1. Bi$_{2}$O$_{6}$Sr (space group P$\bar{3}$1m): PBE volume 16.7 Å³ per atom [expt.: volume = 15.77 Å³/atom (diffraction)]
2. rock-salt LiBr (space group Fm-3m), on the r2SCAN structure: r2SCAN0 calculated least direct gap 7.43 eV [expt.: band gap = 7.6 eV (rock salt, mostly low-temperature values)]
3. skutterudite rhodium triantimonide: PBE0 lattice constant a 9.247 Å [expt.: a = 9.229 Å (skutterudite, 300 K, powder XRD Rietveld)]
4. cubic RbBH4 (space group F-43m): B3LYP calculated least direct gap 7.79 eV
5. L21 AlCu$_{2}$Mn: r2SCAN spin moment of Mn 3.73 μB [expt.: ordered moment = 3.7 μB (for Mn, 77 K, neutron diffraction)]
6. kesterite Cu2ZnGeS4 (space group I-4): PBE lattice constant a 5.363 Å, lattice constant c 10.652 Å [expt.: a = 5.342, c = 10.51 Å (X-ray diffraction)]
7. L21 GaNi$_{2}$V: PBE0 spin moment of Ni 0.11 μB, spin moment of V 0.49 μB
8. hexagonal Mn$_{5}$Si$_{3}$: PBE+D3 (remark: in its own antiferromagnetic order) net moment 0.00 μB per atom
9. manganese phosphorus trisulfide (space group C2/m): PBE0 energy of formation -0.71 eV per atom
10. AlB2-type MnB2 (space group P6/mmm): PET-OMATPES (a learned potential that was trained on r2SCAN), at its own relaxed structure and not DFT's volume 8.1 Å³ per atom [expt.: volume = 7.93 Å³/atom (diffraction)]
11. mercury telluride (space group F$\bar{4}$3m): r2SCAN0 TO phonon at Γ 105 cm⁻¹ [expt.: zone-centre TO phonon = 116 cm⁻¹ (zincblende, 300 K)]
12. Ba$_{2}$NbO$_{6}$Tb (space group I4/m): r2SCAN0 (remark: of the electrons alone, at long wavelengths) refractive index 2.01, birefringence 0.0105
13. lead tetraborate (space group Pmn2$_{1}$): PET-OMATPES (a learned potential that was trained on r2SCAN), at its own relaxed structure and not DFT's energy of formation -2.42 eV per atom [expt.: formation enthalpy = -2858 kJ/mol (298 K)]
14. gold (space group Fm$\bar{3}$m): AM05 lattice constant a 4.079 Å [expt.: a = 4.07 Å (fcc, 298 K)]
15. zinc-blende beryllium sulfide: PBE energy of formation -1.07 eV per atom [expt.: formation enthalpy = -233 kJ/mol (298 K, thermochemical tables)]
16. tungsten ditelluride (space group Pmn2$_{1}$): LDA energy of formation -0.11 eV per atom [expt.: formation enthalpy = -38 kJ/mol (single crystal, 298.15 K, fluorine combustion calorimetry)]
17. rock-salt SrS (space group Fm-3m), on the r2SCAN+rVV10 structure: DD-RSH-CAM with spin-orbit coupling calculated band gap 4.23 eV [expt.: band gap = 4.1 eV]
18. kagome Bi$_{5}$CsTi$_{3}$: PBE+D3 isotropic shear modulus 18.6 GPa, isotropic Young's modulus 46.9 GPa, isotropic Poisson's ratio 0.260, elastic constant C11 92.2 GPa, elastic constant C12 39.9 GPa, elastic constant C13 15.6 GPa
19. scheelite-type barium tungstate (space group I4$_{1}$/a): r2SCAN+D3 electronic permittivity 3.30
20. ErPt$_{2}$ Laves phase: vdW-DF-cx volume 18.1 Å³ per atom [expt.: volume = 18.11 Å³/atom (diffraction)]
21. lead(II) oxide (space group P4/nmm): RPBE (remark: it relaxed far from the starting structure) lattice constant a 4.113 Å, lattice constant c 7.736 Å [expt.: a = 3.98, c = 5.02 Å (tetragonal)]
22. α-cadmium sulfate (space group Pmn2$_{1}$): HSE06 calculated least direct gap 5.44 eV
23. A15 Cr$_{3}$Ga (space group Pm$\bar{3}$n): r2SCAN cohesive energy 3.32 eV per atom
24. NaBrO3 (space group P213): r2SCAN+D3 isotropic shear modulus 20.1 GPa, isotropic Young's modulus 50.8 GPa, isotropic Poisson's ratio 0.263, elastic constant C11 68.6 GPa, elastic constant C12 19.3 GPa, elastic constant C13 19.3 GPa [expt.: shear modulus = 16.69 GPa (cubic, single crystal, 300 K, Hill average of single-crystal constants, adiabatic, ultrasonic pulse), Poisson's ratio = 0.263 (cubic, single crystal, 300 K, Hill average of single-crystal constants, adiabatic, ultrasonic pulse), C11 = 57.32 GPa (single crystal, 298 K), C12 = 19.8 GPa (77 K, ultrasonic pulse superposition)]
25. As$_{2}$In$_{2}$Sr (space group P6$_{3}$/mmc): HSEsol volume 27.6 Å³ per atom
26. monoclinic gallium telluride (space group C2/m): r2SCAN+D3 volume 30.5 Å³ per atom [expt.: volume = 29.94 Å³/atom (diffraction)]
27. nickel phosphorus trisulfide (space group C2/m): BLYP (remark: it relaxed far from the starting structure) energy of formation -0.21 eV per atom
28. γ′-tetrairon nitride (space group Pm$\bar{3}$m): AM05 net moment 1.45 μB per atom [expt.: saturation moment per atom = 1.8 μB (approximate, magnetometer)]
29. cubic perovskite europium titanate: vdW-DF-cx lattice constant a 3.886 Å [expt.: a = 3.897 Å (perovskite, cubic or pseudocubic cell)]
30. B1 rubidium fluoride: LAK elastic constant C33 78.5 GPa, elastic constant C44 10.0 GPa, elastic constant C66 10.0 GPa [expt.: C44 = 9.1 GPa (rock salt, single crystal)]
31. pyrite-type zinc disulfide: vdW-DF-cx energy of formation -0.47 eV per atom
32. MnI2 (space group P-3m1): rev-vdW-DF2 (remark: in its own antiferromagnetic order) net moment 0.00 μB per atom